{"formula": "FePtNi", "sg": "P3m1", "case": "-1% biaxial strain in the (0001) plane", "xc": "WC", "magnetization M [μB/atom]": 1.23}
{"formula": "CaMn2As2", "sg": "#164", "xc": "DFT-PBE", "magnetization M [μB/atom]": 0.00}
{"formula": "IrCo3", "sg": "Cmmm", "xc": "DFT (LDA)", "magnetization M [μB/atom]": 1.04}
{"formula": "CdMn4S5", "sg": "#166", "xc": "DFT-PBEsol", "magnetization M [μB/atom]": 1.69}
{"formula": "Co4N", "sg": "Pm-3m", "xc": "r²SCAN+rVV10", "magnetization M [μB/atom]": 1.33}
{"formula": "Sr4Ni3Au6Hg13", "sg": "#187", "xc": "DFT-PBE", "magnetization M [μB/atom]": 0.00}
{"formula": "KCrO2", "sg": "#12", "xc": "DFT-PBEsol", "magnetization M [μB/atom]": 0.00}
{"formula": "MnFeCoSn", "sg": "#216", "case": "same cell size and shape as MnFeCoGa", "xc": "DFT-r2SCAN", "magnetization M [μB/atom]": 1.03, "measured": "unstrained MnFeCoSn (alloy, F-43m): saturation moment per atom = 1.01 μB (SQUID magnetometry)"}
{"formula": "half-Heusler DyPdBi", "xc": "DFT-PBEsol", "remark": "not the ground state", "magnetization M [μB/atom]": 1.59}
{"formula": "Fe6Au13Al7", "sg": "#148", "xc": "DFT-PBE", "magnetization M [μB/atom]": 0.00}
{"formula": "Co3Ni", "sg": "#187", "xc": "DFT-PBEsol", "magnetization M [μB/atom]": 1.37}
{"formula": "FeNiO2", "sg": "C2/m", "case": "-1% biaxial strain in the (100) plane", "xc": "DFT-PBE", "magnetization M [μB/atom]": 0.00}
{"formula": "WVS2Te2", "sg": "#156", "case": "+4.5% (0001) biaxial strain", "xc": "HSE03", "magnetization M [μB/atom]": 0.19}
{"formula": "NiAgPt2", "sg": "#166", "xc": "DFT-PBEsol", "magnetization M [μB/atom]": 0.26}
{"formula": "GdOBr", "sg": "#129", "case": "-3% (001) biaxial strain", "xc": "PBE+D3(BJ)", "magnetization M [μB/atom]": 2.33}
{"formula": "TiNbCo4", "sg": "#216", "xc": "DFT-PBE", "magnetization M [μB/atom]": 0.22}